Simulation summary

crystal  symmetry  system  lab value  method  magnetic moment per atom [μB/atom]
TiCoAl2  P4/mmm, #123  -  -  mBEEF  0.43
L12 FePd3  -  +3% equibiaxial strain in (110)  unstrained FePd3 (Pm-3m): saturation moment per atom 1.147 μB (experimental moment per unit cell)  DFT-HSE06  1.14
Sc4FeRu3  Im-3m, #229  -  -  DFT-HSE06  0.40
WFe2ScN  P4/mmm, #123  -  -  TM  0.00